Computed values

MACE-MPA-0 (machine-learned potential) run on Y2RuAl [P4/mmm, no. 123] finished: volume = 21.9 Å³/atom
PET-MAD-S 1.6 (machine-learned potential) run on Zr3N2 [R-3m, no. 166] finished: lowest zone-center optical phonon frequency (negative if imaginary) = 118.0 cm⁻¹
HSE06 run on CuAu-type InMg finished: lowest zone-center optical phonon frequency (negative if imaginary) = 139.4 cm⁻¹
HISS run on Pb2ZnS3 [Immm, no. 71], at the lattice parameters of Pb2CdS3 finished: calculated minimum direct band gap = 1.905 eV
MACE-MPA-0+D3(BJ) (machine-learned potential) run on ZrSHCl [R3m, no. 160] finished: volume = 17.8 Å³/atom
r2SCAN+SOC run on Nb2GaP [R-3m, no. 166] finished: volume = 17.1 Å³/atom
HSE06 run on CaGeTe2 [P4/mmm, no. 123] finished: mass density = 5.142 g cm⁻³, ⟨dNN⟩ = 3.094 angstrom, length of lattice vector a = 4.375 angstrom, cell parameter along the c axis = 6.207 angstrom, average nearest-neighbor distance at the 6-coordinate Ge site = 3.097 angstrom
optB88-vdW run on CaAg3Si2 [Cmmm] finished: volume = 19.3 Å³/atom
r2SCAN+D3(BJ)-ATM run on HfSi2Ge3N8 [C2/m, no. 12] finished: volume = 9.9 Å³/atom
r²SCAN run on Ag3AsS2Te2 [C2, no. 5] (remark: without LO-TO splitting) finished: top zone-centre optical mode = 347 cm⁻¹
r2SCAN+rVV10 run on trigonal elemental selenium, under 6 GPa finished: calculated minimum direct band gap = 0.413 eV [experimental value: Se (P3221) at ambient pressure: smallest direct gap = 1.95 eV (at an unstated temperature)]
HSE06 run on LaIrZn [P-6m2, no. 187], uniaxial strain ε = +0.8% along [1-100] finished: mean density of states in a window of roughly ±0.2 eV centred on EF = 0.407 states/eV per atom, average band velocity magnitude at EF = 4.916 10⁵ m/s, E_strained − E_unstrained = -0.090 meV atom⁻¹, longitudinal stress in uniaxial tension (+) or compression (−) = -0.407 GPa
HSE06 run on Ga4NP2Sb [P3m1, no. 156], uniaxial strain ε = -1% along [1-100] finished: mean density of states in a window of roughly ±0.2 eV centred on EF = 0.068 states/eV per atom, E_strained − E_unstrained = 0.470 meV atom⁻¹, longitudinal stress in uniaxial tension (+) or compression (−) = -0.949 GPa
PET-MAD-S 1.6 (machine-learned potential) run on Hf2IrPtCu2Al2 [P-4m2, no. 115] finished: c44 = 47.76 GPa, Voigt-Reuss-Hill Poisson ratio ν_VRH = 0.390, longitudinal wave speed cL in a polycrystal = 4.118 km s⁻¹, polycrystalline shear wave velocity = 1.750 km s⁻¹, elastic-constant Debye temperature TD = 236.8 K
LAK run on TiAg3 [P63/mmc] finished: total magnetic moment per atom = 0.42 μB per atom
HSE06 run on CaMnF6 [R-3, no. 148], +0.5% biaxial strain parallel to (0001) finished: calculated band gap Eg = 5.63 eV